DFT results

Compound	Space group	System	measured	Theory	Remark	Result
TiIr2Al	Fm-3m	-	-	r2SCAN meta-GGA	-	volume 14.3 Å³/atom
CSe2	Cmce	at 4.5 GPa	-	r2SCAN+rVV10	-	volume 21.9 Å³/atom
In4Fe	#229	-	-	MS-B86bl	doubtful	density of states within about 0.2 eV of the Fermi level 0.352 states/eV per atom
Sr2Fe3O5	Cmmm	spins alternating (001) planes	-	SOGGA11	-	magnetic moment 0.00 μB/atom
NbScCaRaO6	#216	-	-	HSE06 hybrid DFT	-	volume 13.6 Å³/atom
Ta2HfS2Se4	#156	+4.5% equibiaxial strain in (0001)	-	r2SCAN+rVV10	-	density of states within about 0.2 eV of the Fermi level 0.661 states/eV per atom
ZrAu3NaTe4	#111	-3.6% (100) biaxial strain, out-of-plane dimension fixed	-	r2SCAN meta-GGA	-	electron effective mass 0.67 m_e
LuNaTe2	#166	-	-	DFT (PBEsol)	-	formation energy -1.24 eV/atom
Sr2Lu2O5	P4/mmm	-	-	HISS+SOC	without LO-TO splitting	highest zone-center phonon 759 cm-1
Bi2Ge2O7	#227	ε_[001] = +2.4%, uniaxial	-	DFT (PBEsol)	-	electron effective mass 0.57 m_e
SnAuPd	#160	-	-	DFT-LDA	-	calculated band gap 0.00 eV
Sc4BSb2	#139	-	-	DFT-LDA	-	density of states within about 0.2 eV of the Fermi level 0.706 states/eV per atom
Ni9AuPb2	P4/mmm	-	-	PBEsol+DMFT	-	calculated band gap 0.00 eV
AuK4I2Cl	#2	-	-	BEEF-vdW	-	calculated band gap 3.16 eV
zinc arsenide	#167	-	Zn3As2 (Pn-3m): volume = 19.61 Å³/atom (diffraction)	PET-MAD-S 1.6 (machine-learned potential)	-	volume 18.9 Å³/atom
AgNiCr2	#123	keeping the Cr2NiCu lattice	-	r2SCAN meta-GGA	-	density of states within about 0.4 eV of the Fermi level 0.996 states/eV per atom; largest spin moment on one atom 2.731 μB; orbital moment of the most magnetic element -0.006 μB